Computed values

[HSE06@PBE] hexagonal zinc(II) selenide, -0.8% uniaxial strain along [0001]: theoretical band-gap energy = 2.2 eV; vs measured: unstrained ZnSe (wurtzite, P63mc): band gap 2.8 eV (0 K, direct)
[DFT (PBEsol)] TiSiC2 (No. 156): εs = 20
[GFN1-xTB (tight binding)] ordered Ga1.5Al0.5O3 (No. 8), +3% biaxial strain in the (001) plane: average volume per atom = 12 A^3/atom
[DFT (PBE)] Hf8O13 (No. 148): incompressibility = 155 GPa
[GW (G0W0@PBE)] ordered Hf0.25Zr0.5Ti0.25O2 (No. 121): theoretical band-gap energy = 5.3 eV
[revTPSS] Sr2Fe2OS2F2 (No. 139), +1% uniaxial strain along [100]: magnetic moment per atom = 0.9 μ_B/atom
[DFT (PBE)] wüstite (ferrous oxide): near-Fermi-level density of states (DOS, window half-width ≈ 0.2 eV) = 0.606 states/eV per atom, mean Fermi velocity ⟨vF⟩ = 3.220 10⁵ m/s, DOS spin polarization near EF = -98.98 %, largest single-site spin moment (m_max) = 3.441 Bohr magnetons; vs measured: ordered moment 4.03 μB (for Fe, for the composition Fe₀.₉₉O, at 8 K, by neutron diffraction, on a powder)
[r2SCAN+SOC] Pb2SnTiO6 (No. 225), -2.25% biaxial strain in the (001) plane, other dimensions held: theoretical direct gap Eg,dir = 2.743 eV
[GLLB-SC] Y4AsO4Cl (No. 10), -1% uniaxial strain along [010]: theoretical band-gap energy = 2.3 eV
[PET-OMAD-S (machine-learned potential)] Ta2Nb4AsP5 (No. 44), +1.5% biaxial strain in the (001) plane: strain-induced change in total energy = 7.346 meV per atom, average in-plane stress (tensile positive) = 4.881 GPa
[DFT (PBEsol)] Ru2CoNiSi8 (No. 8), -3% uniaxial strain along [001]: near-Fermi-level density of states (DOS, window half-width ≈ 0.4 eV) = 0.305 states/eV per atom, strain-induced change in total energy = 7.251 meV per atom, uniaxial stress σ (positive in tension) = -5.599 GPa
[hybrid DFT (HSE06)] gamma-cuprous bromide, +3% biaxial strain in the (001) plane: theoretical direct gap Eg,dir = 1.234 eV; vs measured: unstrained CuBr (sphalerite, F-43m): band gap 2.96 eV (298 K)
[DFT (r2SCAN)] TiTaNbRu3 (Amm2): formation energy from the elements = -0.5 eV atom⁻¹
[DFT (r2SCAN)] ordered In0.5Ga0.25Al0.25As (No. 115): average volume per atom = 26 A^3/atom
[DFT (PBEsol)] 33R-silicon carbide (No. 160): lattice parameter a = 3.079 angstrom, c-axis lattice parameter = 83.09 angstrom, density = 3.221 g cm⁻³, average distance from each atom to its closest neighbor = 1.885 angstrom, distance from carbon to the closest atom in its first coordination shell = 1.884 angstrom, longest C–neighbour distance in the first coordination sphere = 1.894 angstrom; vs measured: a = 3.073, c = 82.96 Å (33R); SiC (4H, P63mc): density 3.21 g/cm³
[DFT (PBE)] Fe2SnPb (No. 187) (remark: doubtful: it includes the strain energy of another functional's geometry): formation energy from the elements = 0.2 eV atom⁻¹
[DFT (r2SCAN)] Mg2PdAl (No. 216), on the lattice of Li2PdAl: near-Fermi-level density of states (DOS, window half-width ≈ 0.2 eV) = 0.222 states/eV per atom, mean Fermi velocity ⟨vF⟩ = 10.76 10⁵ m/s
[DFT (r2SCAN)] rhombohedral Al4C3 (R-3m), +3% biaxial strain in the (0001) plane, other dimensions held: theoretical direct gap Eg,dir = 2.307 eV
[DFT (r2SCAN)] Na2SnWO6 (R-3): density = 6.308 g cm⁻³, average distance from each atom to its closest neighbor = 2.015 angstrom, lattice parameter a = 5.478 angstrom, c-axis lattice parameter = 13.51 angstrom, mean radius of the first coordination shell around the sodium site = 2.475 angstrom
[DFT (r2SCAN)] ordered In0.5Ga0.5S0.5Se0.5, atomically thin sheet, -1% biaxial strain in its plane: electron effective mass m* = 0.22 m_0
[HSE03] RbSn2AsBr2 (No. 187), on the lattice of RbPb2AsBr2 (remark: doubtful: the step to a band edge, which was taken from another method's bands, may not hold here): theoretical band-gap energy = 0.0 eV
[DFT (PBEsol)] HfPtSi2 (No. 51) (remark: doubtful: it includes the strain energy of another functional's geometry): formation energy from the elements = -0.7 eV atom⁻¹
[MACE-MPA-0 (machine-learned potential)] MoPdSi (F-43m): incompressibility = 181 GPa
[PBE+D3(BJ)] zinc-blende GaP (F-43m): εs = 12; vs measured: static permittivity 11.1 (zincblende, 298 K)